Simulation summary

At the HSE06 hybrid DFT level, CaGe in P21/c, No. 14 shows a calculated VBM–CBM gap of 0.59 eV.
At the r2SCAN+D4 level, Pt2Bi3Br2 in R-3m, No. 166 shows a calculated VBM–CBM gap of 0.00 eV.
According to HSE06 hybrid DFT, monoclinic Y2O3 in C2/m, No. 12 has a calculated VBM–CBM gap of 5.63 eV. In experiments on Y2O3 (cubic, Ia-3), the band gap is 5.6 eV.
According to an optimally tuned hybrid with spin-orbit coupling, Sr8Hf3Ge5O24 in I4/mmm has a calculated VBM–CBM gap of 5.75 eV.
According to DD-r2SCANH with spin-orbit coupling, CsAgZrS3 in Cmcm, No. 63 has a calculated VBM–CBM gap of 1.95 eV.
According to r2SCAN meta-GGA, SrSO4 in Cmcm, No. 63 has a calculated VBM–CBM gap of 6.56 eV.
According to HSE06 hybrid DFT, Mg2HfSn2Se8 in P21, No. 4 has a calculated VBM–CBM gap of 1.58 eV.
At the r2SCAN meta-GGA level, NaW3C2N2 in R3m, No. 160 shows a calculated VBM–CBM gap of 0.00 eV.
According to r2SCAN meta-GGA, Ga2Ti2O7 in P21/c has a calculated VBM–CBM gap of 3.76 eV.
At the HSE06 hybrid DFT level, Bi2Ni(TeO6)(SeO4)2 in P-31c, No. 163 shows a calculated VBM–CBM gap of 1.71 eV.
According to HSE06 hybrid DFT, TbErBr3 in Pbam, No. 55 (remark: 4f levels left out) has a calculated VBM–CBM gap of 1.29 eV.
At the HSE06 hybrid DFT level, BaO in F-43m, No. 216 shows a calculated VBM–CBM gap of 3.58 eV. In the lab, BaO (Fm-3m) shows a band gap of 4.2 eV (single crystal).
At the r2SCANh level, Zn8Ge6IrNbO24 in P-1, No. 2 shows a calculated VBM–CBM gap of 1.86 eV.
According to r2SCAN+U, La10Mg5Ga2Ge3O29 in P1 has a calculated VBM–CBM gap of 3.61 eV.
According to r2SCAN+rVV10, Ca3Cd2O5 in Immm has a calculated VBM–CBM gap of 1.96 eV.
At the HSE06 hybrid DFT level, In6AlAs7 in R3, No. 146 shows a calculated VBM–CBM gap of 0.77 eV.
According to HSE06 hybrid DFT, Nowotny–Juza LiZnAs has a calculated VBM–CBM gap of 1.59 eV. Experimentally, it has a band gap of 1.51 eV (300 K, optical absorption edge).
According to HSE06 hybrid DFT, CdIn6SnP8 in F-43m, No. 216 has a calculated VBM–CBM gap of 0.66 eV.
According to DD-r2SCANH with spin-orbit coupling, CuCd2InSe4 in I-42m has a calculated VBM–CBM gap of 0.94 eV. Experiment gives CuCd2InSe4 (alloy, F-43m) a band gap of 1.05 eV.
According to r2SCANh, Ag8NbP7N16 in P-4, No. 81 has a calculated VBM–CBM gap of 2.68 eV.
According to r2SCAN meta-GGA, GdGe26Si26Sb in R3m, No. 160 has a calculated VBM–CBM gap of 0.49 eV.
At the DD-RSH-CAM with spin-orbit coupling level, Sr3YAlNb4SiO14 in P21, No. 4 shows a calculated VBM–CBM gap of 2.77 eV.
At the HSE06 hybrid DFT level, Ba2BiScO6 in Fm-3m, No. 225 shows a calculated VBM–CBM gap of 3.47 eV.
At the HSE06 hybrid DFT level, CdInAlSnN4 in I-4, No. 82 shows a calculated VBM–CBM gap of 1.52 eV.
According to GW (G0W0@r2SCAN), antifluorite Sr2Si (start: r²SCAN) has a calculated VBM–CBM gap of 1.00 eV.
According to r2SCAN+rVV10, Rb3BAs2 in C2/c, No. 15 has a calculated VBM–CBM gap of 1.65 eV.
According to r2SCAN meta-GGA, BaW24Al6B24 in P-42m, No. 111 has a calculated VBM–CBM gap of 0.00 eV.
At the GW (G0W0@r2SCAN) level, NaBC in Cmce shows a calculated VBM–CBM gap of 1.24 eV.
At the HSE06 hybrid DFT level, Ca12CoMn3Zr16O48 in P1 shows a calculated VBM–CBM gap of 4.25 eV.
At the r2SCANh level, In16Ga15Si2P31 in Pm, No. 6 (spin-paired calculation) shows a calculated VBM–CBM gap of 0.65 eV.
According to DD-RSH-CAM with spin-orbit coupling, Cs2AgScCl6 in Fm-3m, No. 225 has a calculated VBM–CBM gap of 7.16 eV.
According to HSE06 hybrid DFT, Cs2Ba2SrO4 in R3m, No. 160 has a calculated VBM–CBM gap of 2.49 eV.